DFT results

We ran MACE-MPA-0 (machine-learned potential) on MgRh6P4 (P-6m2) and found that its atomic volume is 14 A^3/atom. Measurements on it find a volume of 13.69 Å³/atom (diffraction).
We ran PET-OMat-S (machine-learned potential) on the gallium aluminum antimonide Ga3AlSb4 (Cm, no. 8) (Cm order with 46% unlike pairs) and found that its atomic volume is 30 A^3/atom.
When GeSi4 (Cm) (-0.5% biaxial strain in the (100) plane) is calculated with GFN1-xTB (tight binding), the strain energy per atom is 0.568 meV per atom and the mean in-plane normal stress in the tension-positive convention is -0.810 GPa.
When the indium gallium aluminum antimonide InGa2AlSb4 (R3m, no. 160) (-3% biaxial strain in the (0001) plane) is calculated with DFT (r2SCAN), the calculated direct gap E_g,dir is 0.362 eV.
When tetragonal rutile vanadium dioxide (spins ferromagnetic) is calculated with hybrid DFT (HSE06), the net spin moment is 0.3 Bohr magnetons per atom.
We ran DFT (r2SCAN) on the niobium vanadium oxide NbVO4 (Cmmm, no. 65) (+1.5% uniaxial strain along [001]) and found that its distance from Nb to its farthest first-shell neighbor is 2.009 angstrom and its ⟨ε_⊥⟩ is 0.192 %.
We ran PET-OMAD-S (machine-learned potential) on Hg7SeSTe5 (Cm, no. 8) (+1.5% biaxial strain in the (001) plane) and found that its atomic volume is 33 A^3/atom.
We ran DFT-PBEsol on TaWC2 (P-6m2) and found that its formation energy from the elements is -0.2 eV per atom.
We ran PBE+D4 on Cd2STe (P3m1, no. 156) (+3% biaxial strain in the (0001) plane) and found that its atomic volume is 31 A^3/atom.
When the cobalt palladium nickel germanide CoPd2NiGe4 (Pm, no. 6) (at 9 GPa) is calculated with DFT-PBE, the D(E) averaged from about 0.2 eV below to about 0.2 eV above E_F is 0.292 states/eV per atom.
We ran DFT (r2SCAN) on GaInAsSb (R3m, no. 160) (+3.6% biaxial strain in the (0001) plane) and found that its D(E) averaged from about 0.2 eV below to about 0.2 eV above E_F is 0.089 states/eV per atom.
When TaNb2N3 (P-3m1) is calculated with DFT (r2SCAN), the D(E) averaged from about 0.2 eV below to about 0.2 eV above E_F is 0.435 states/eV per atom.
When Se (selenium) (Pm-3m, no. 221) is calculated with DFT (LDA), the atomic volume is 21 A^3/atom. As measured, Se (P21/c) has a volume of 30.28 Å³/atom (diffraction).
We ran PBE0@PBE on HfWO5 (Pmn21) (-0.5% biaxial strain in the (010) plane) and found that its calculated direct gap E_g,dir is 3.053 eV.
We ran PBE+D3(BJ) on the indium gallium sulfide InGaS2 (P-6m2, no. 187) (at 0.5 GPa) and found that its unit cell dimension a is 3.718 angstrom, its c lattice constant is 15.71 angstrom, its mass per unit volume is 4.392 g/cc, its average nearest-neighbour interatomic distance is 2.437 angstrom, its distance from sulfur to the closest atom in its first coordination shell is 2.377 angstrom and its distance from S to its farthest first-shell neighbor is 2.497 angstrom.
We ran DFT-PBEsol on YAlO3 (R32) (remark: doubtful) and found that its direction-averaged hole mass m_h (harmonic mean) is 1.971 m₀.